First-principles data

Compound & Space group & System & Functional & Result & experiment \\
\hline
CaAl2S2Se2 & Cccm, orthorhombic & neutral antisite S on the Se sublattice, 56-atom cell & HSE & computed widest gap near the Fermi level 4.295 eV; computed gap between filled and empty levels 4.295 eV & - \\
InAlAsSb & R3m & - & HSE & computed widest gap near the Fermi level 0.729 eV; computed gap between filled and empty levels 0.729 eV & - \\
SiGe3N4O2 & P1, triclinic & - & B1WC & computed widest gap near the Fermi level 4.786 eV; computed gap between filled and empty levels 4.786 eV & - \\
Bi4Sb2SeTe8 & P3m1, trigonal & neutral interstitial Sb, 45-atom cell & HSE06+D3(BJ) & computed widest gap near the Fermi level 0.500 eV; computed gap between filled and empty levels 0.000 eV & - \\
AgAlS2 & P3m1 & Ta substituting for Ag, 1 in 9 & HISS & computed widest gap near the Fermi level 1.169 eV; computed gap between filled and empty levels 0.000 eV; net spin moment of the cell 4 μB; largest spin moment on one atom 1.638 μB & undoped AgAlS2 (I-42d): band gap = 3.13 eV (single crystal, room-temperature gap) \\
ZrVO4F & C2/m, monoclinic & neutral F monovacancy, 28-atom cell & GGA-PBEsol & computed widest gap near the Fermi level 2.791 eV; computed gap between filled and empty levels 0.000 eV & - \\
YPb2SbO6 & C2/m & Zr substituting for Y, 1 in 4 & DFT-LDA & computed widest gap near the Fermi level 2.292 eV; computed gap between filled and empty levels 0.000 eV & - \\
K2CaMgAs2 & P-4m2, tetragonal & - & DD-r2SCANH & computed widest gap near the Fermi level 2.465 eV; computed gap between filled and empty levels 2.465 eV & - \\
SrBeSbH & P3m1, trigonal & - & GGA-PBEsol & computed widest gap near the Fermi level 1.399 eV; computed gap between filled and empty levels 1.399 eV & - \\
Ta2Se9 & P-1, triclinic & - & HSE06+D3(BJ) & computed widest gap near the Fermi level 1.295 eV; computed gap between filled and empty levels 1.295 eV & - \\
stannite Cu2ZnGeTe4 & - & Pb on the Ge site, 1 in 4 & HSE & computed widest gap near the Fermi level 0.212 eV; computed gap between filled and empty levels 0.000 eV & - \\
CrVP2O8F2 & P-1, triclinic & - & SCAN0 & computed widest gap near the Fermi level 3.109 eV; computed gap between filled and empty levels 3.109 eV; largest spin moment on one atom 2.853 μB & - \\